DFT results

At the r²SCAN level, a neutral Fe vacancy in MnFe5Si4 (R-3m) shows a vacancy-induced change in total magnetic moment of -1.21 μ_B.
According to r²SCAN, W₂TaTi₂C₅ (P6₃/mmc) has a heat of formation of -0.56 eV per atom.
According to HSE06, Co₂₃BeO₂₄ (P1) has a heat of formation of -1.54 eV per atom.
At the RPBE level, Ir₂Ni₄Sr₃As₆(011) surface (Immm) shows a RPBE ΔE_ads(*H) of 0.31 eV, a RPBE ΔE_ads(*S) of -0.68 eV and a hydrogen adsorption energy minus sulfur adsorption energy calculated with the RPBE functional of 0.99 eV.
According to r²SCAN, MgSrO₂(102) surface (Pnma) has a surface energy γ of 1.07 J/m^2.
At the PBEsol ΔSCF, scaled to measurement level, Ca₂BN₂H (Pnma) shows an est. first 4f-to-5d transition energy of Ce(III) in absorption of 2.32 eV.
According to r²SCAN+rVV10, Cs2CaZrO4 (P2/c) has a heat of formation of -2.79 eV per atom.
According to r²SCAN+rVV10, Sn₃O₄ (tritin tetraoxide) (P4₂/mbc) has a theoretical band gap E_g of 1.83 eV. Experiment gives Sn3O4 (phase not stated) a band gap of 2.9 eV (approximate value).
According to HSE06, beta-gadolinium molybdate (P4̄2₁m) has a theoretical band gap E_g of 5.09 eV.
According to r²SCAN, the (11-23) surface of TiVMoN3 (R3) has a surface energy γ of 3.05 J/m^2.
According to DD-r²SCANH with spin-orbit coupling, Cu15RhB16S32 (P-4) has a theoretical band gap E_g of 1.51 eV.
According to r²SCAN, ordered Ga₀.₅Al₀.₅Te (R3m) has a G of 12 GPa and an E of 29 GPa.
According to r²SCANh, Sn₅Ag₃P₆ (I4̄3m) has an atomic volume of 23.2 Å^3/atom.
According to r²SCAN, CsCl-type OsTi has a heat of formation of -0.82 eV per atom.
At the HSE06 level, Ag₂Li₇As₃ (P6₃cm) shows a theoretical band gap E_g of 0.26 eV.
According to r²SCAN, In₂Ca₃P₄ (Pnnm) has an atomic volume of 23.9 Å^3/atom.
According to r²SCAN, of the electrons alone, at long wavelengths, CrIn₂₈Mg₃N₃₂ (P3m1) has a refractive index of 2.901 and a n_max − n_min of 0.030.
At the r²SCAN level, SnPb₂Cu (I4/mcm) shows a G of 14 GPa and an E of 39 GPa.
According to r²SCAN+rVV10, CuAuBi3 (P21/m) has a G of 14 GPa and an E of 39 GPa.
At the r²SCAN level, Sn₂Ni₂Mn (P3̄m1) shows a G of 54 GPa and an E of 140 GPa.
According to r²SCAN+rVV10, Mo₁₂TiZr₅O₄₇Se (Cm) has an atomic volume of 15.6 Å^3/atom.
According to r²SCAN, V5O12 (P-1) (remark: the magnetic order is undecided) has a net spin moment of 0.06 Bohr magnetons per atom.
According to r²SCAN+U+rVV10, the (20-21) surface of Tl2TiF6 (P-3m1) has a surface energy γ of 0.30 J/m^2.
According to r²SCAN+U+rVV10, V₂OF₈ (C2/c) has a crystal density of 3.47 g/cm³ and an energy relative to competing phases of 27 meV atom⁻¹.